Simulation summary

[DFT (PBEsol)] C14 Laves phase TiFe2, +2% axial strain in the [11-20] direction: DOS within ~0.4 eV of E_F = 1.310 states/eV per atom, near-E_F spin polarization = -10.70 %, largest local spin magnetic moment μ_spin = 1.012 μ_B, ΔE vs. the undeformed cell = 3.183 meV per atom, longitudinal stress in uniaxial tension (+) or compression (−) = 4.454 GPa; vs expt.: TiFe2 (P63/mmc): ordered moment = 1.4 μB (for Fe, the largest, on the 6h site, at 4 K)
[DFT (PBEsol)] TaReSi [Ima2]: DOS within ~0.4 eV of E_F = 0.483 states/eV per atom
[DFT (PBEsol)] SrCu2PbSe4 [Ama2]: DOS within ~0.4 eV of E_F = 0.507 states/eV per atom
[DFT (PBE)] AlBSb2 [Amm2] (remark: doubtful): DOS within ~0.4 eV of E_F = 0.331 states/eV per atom
[AM05] Pd8In2Se [P4/mmm]: DOS within ~0.4 eV of E_F = 0.353 states/eV per atom
[DFT (PBE)] AuCo9In2 [Cmmm], at p = 6 GPa: DOS within ~0.4 eV of E_F = 1.423 states/eV per atom, near-E_F spin polarization = -76.68 %, largest local spin magnetic moment μ_spin = 1.590 μ_B
[DFT-LDA] Ni5CuSn6 [P-3m1]: DOS within ~0.4 eV of E_F = 0.460 states/eV per atom
[WC] MnFe2Ni9 [P-3m1], under biaxial strain of +1.5% in the (0001) plane, other dimensions fixed: DOS within ~0.4 eV of E_F = 0.838 states/eV per atom, near-E_F spin polarization = -35.96 %, largest local spin magnetic moment μ_spin = 3.163 μ_B